First-principles data

crystal & symmetry & system & experiment & method & remark & result \\
\hline
LN-type SnZnO$_3$ & - & - & - & r2SCAN & - & volume 11.2 Å^3/atom \\
InSiTe$_3$ & P-31m, #162 & - & - & r2SCAN+rVV10 & - & static dielectric constant 17.1 \\
3R-MoTe$_2$ & R3m, #160 & - & MoTe2 (P63/mmc): smallest direct gap = 1.03 eV (room-temperature photoluminescence) & HSE06 & - & calculated direct gap E$_g$^dir 1.47 eV \\
filled skutterudite LaRu4As12 & Im-3 & - & - & r2SCAN & - & mass per unit volume 7.67 g/cm3; energy relative to the most stable decomposition products -20 meV/atom; cohesive energy 4.30 eV atom⁻¹; density of states at the Fermi energy 0.40 per eV per atom \\
beryllium thorium oxide BeThO$_3$ & P2$_1$, #4 & - & - & r2SCAN+rVV10 & without LO-TO splitting & ω$_{max}$(Γ) 1029 1/cm \\
scandium aluminum oxide Sc$_3$AlO & Pm-3m, #221 & - & - & r2SCAN & - & electron-phonon-coupling-weighted log-average phonon energy 25.2 meV; clean-limit London penetration depth (r2SCAN) 63 nm; ξ$_0$ (clean limit, r2SCAN) 684 nm; twice the first moment of the Eliashberg function α²F(ω) in r2SCAN 368 meV² \\
YCu2Si2 & I4/mmm & - & - & r2SCAN & - & volume 15.6 Å^3/atom \\
Li2HgSiTe4 & I-4 & - & - & r2SCAN+rVV10 & - & volume 30.5 Å^3/atom \\
CdS$_2$C$_2$N$_2$ & Pnnm, #58 & - & - & r2SCAN & - & static dielectric constant 8.8 \\
CdGa2SiN4 & I-42m & - & - & a calculation of effective masses (r2SCAN on HSE06's structure, without spin-orbit coupling) & - & average effective mass of holes with the r²SCAN functional 1.29 m_e; conduction-band density of states effective mass 0.23 m_e; electron effective mass in the lightest direction 0.23 m_e; heaviest principal electron mass 0.24 m_e; splitting between the lowest and next conduction bands at the conduction band minimum 1.43 eV; hole density-of-states effective mass 3.13 m_e \\
PbTlSeF & R3m, #160 & - & - & r2SCAN with spin-orbit coupling & - & E$_g$ (r2SCAN+SOC) 0.44 eV \\
Ga$_2$Si$_4$O$_{11}$ & P-1, #2 & - & - & r2SCAN & - & net magnetization 0.00 μB/atom \\
Sb$_2$Se$_2$S & R-3m, #166 & - & - & r2SCAN & - & net magnetization 0.00 μB/atom \\
RhBO$_3$ & R-3c, #167 & temperature: 300, grain: 20 & - & PBEsol & - & largest principal value of the PBEsol BTE lattice thermal conductivity tensor at 300 K 63.53 W/(m K); orientation-averaged κ$_{ph}$ at 300 K with all elements monoisotopic, from PBEsol Boltzmann transport 61.04 W/(m K); relative contribution of four-phonon processes to the scattering of heat-carrying modes at 300 K, from the Boltzmann transport equation with the PBEsol functional 3 %; phonon mean free path at 50% cumulative lattice thermal conductivity at 300 K (BTE, PBEsol) 164.4 nm \\
Zr3Te2 & I4/mmm & - & - & r2SCAN+D4, from the optical spectrum & - & plasma frequency of the conduction electrons 2.96 eV \\
lanthanum actinium neptunium oxide La$_2$AcNpO$_8$ & Cmcm, #63 & - & - & r2SCAN & - & net magnetization 0.00 μB/atom \\